How well do first-principles methods describe Ba7Al13 (P-3m1)?

### Density
| source | value | notes |
|---|---|---|
| DFT (r2SCAN) | 3.99 g/cm³ | calculated |
| measured | 3.87 g/cm³ | single crystal, measured density |

### Lattice constant c
| source | value | notes |
|---|---|---|
| DFT (r2SCAN) | 17.25 Å | calculated |
| DFT-PBEsol | 16.98 Å | calculated |
| measured | 17.25 Å | trigonal, listed as BaAl2, stoichiometry later revised to Ba7Al13 |
| measured | 17.269 Å | single crystal, X-ray diffraction |
| measured | 17.269 Å | 293 K, diffraction |

### Lattice constant a
| source | value | notes |
|---|---|---|
| DFT (r2SCAN) | 6.042 Å | calculated |
| DFT-PBEsol | 5.955 Å | calculated |
| measured | 6.06 Å | trigonal, listed as BaAl2, stoichiometry later revised to Ba7Al13 |

### Volume
| source | value | notes |
|---|---|---|
| DFT (r2SCAN) | 27.28 Å³/atom | calculated |
| measured | 27.82 Å³/atom | 293 K, diffraction |